Q: What does r²SCAN give for AlU2C2 [R-3m, #166]?
A: The mean atomic volume is 14.4 A^3/atom.

Task: estimate the PBE result for LaBSe3 [Pna2_1, #33].
Answer: mean atomic volume 24.5 A^3/atom

Task: estimate the r²SCAN result for Co4NaCsAs4 [P4/mmm, #123].
Answer: bulk modulus B0 55 GPa

Task: estimate the GW (G₀W₀@r2SCAN) result for Cs2AsF5 [I4mm, #107].
Answer: calculated VBM–CBM gap 8.18 eV

Task: estimate the r2SCAN+rVV10 result for AuRb2I7 [I4/mmm, #139].
Answer: enthalpy of formation -0.69 eV atom⁻¹

Task: estimate the HSE06 result for cadmium chromate [Cmcm, #63].
Answer: calculated VBM–CBM gap 3.54 eV

Task: estimate the r2SCAN+D4 result for germanium monotelluride [R-3m, #166].
Answer: mean atomic volume 28.9 A^3/atom
In the lab, GeTe (Fm-3m) shows a volume of 27.27 Å³/atom (diffraction).

Task: estimate the r²SCAN result for BaHfN2 [P4/nmm].
Answer: elastic shear modulus 45 GPa and elastic modulus (E) 119 GPa

Task: estimate the HSE06 result for aluminum orthoborate [P2_1/c, #14].
Answer: enthalpy of formation -2.80 eV atom⁻¹

Q: What does r²SCAN give for PN2H [P212121]?
A: The density is 2.57 g/cm^3 and the cohesive energy Ec is 4.30 eV atom⁻¹.

Q: What does HSE06 give for ZrAg2BaS4 [I222, #23]?
A: The calculated VBM–CBM gap is 1.86 eV.

Q: What does PBE give for Co3WB2 [P6/mmm, #191]?
A: The density is 10.98 g/cm^3, the energy relative to competing phases is 181 meV per atom, the cohesive energy Ec is 6.17 eV atom⁻¹ and the density of states at the Fermi energy is 0.65 per eV per atom.

Q: What does r²SCAN give for Eu4Se3F4 [Amm2, #38]?
A: The density is 6.71 g/cm^3, the cohesive energy Ec is 4.89 eV atom⁻¹ and the density of states at the Fermi energy is 0.74 per eV per atom.

Task: estimate the PBE result for LuMn2B2 [I4/mmm].
Answer: maximum local magnetic moment 1.50 μ_B, μ0M 0.00 T, absolute DOS spin polarization at EF 0.0 % and ferromagnetic stabilization energy relative to the lowest competing magnetic order -35 meV per magnetic atom

Q: What does r²SCAN give for Gd5Pd2 [C2/c]?
A: The mean atomic volume is 28.3 A^3/atom.

Task: estimate the r²SCAN result for ZnCuPt2 [R-3m, #166] (NSP calculation).
Answer: density 15.72 g/cm^3, cohesive energy Ec 4.58 eV atom⁻¹ and density of states at the Fermi energy 0.17 per eV per atom